Cr2N [P2/c] by r²SCAN => plasma frequency 1.07 eV, rms Fermi velocity 2.24 ×10⁵ m/s, resistivity times mean free path 102 ×10⁻¹⁶ Ω m², lowest plasma frequency 0.59 eV, highest plasma frequency 1.34 eV, resistivity times mean free path along best axis 72.9 ×10⁻¹⁶ Ω m²
SrMnBi2 [I4/mmm] by r2SCAN+rVV10 => volume 29.9 Å³ per atom [experiment: volume 30.32 Å³/atom (diffraction)]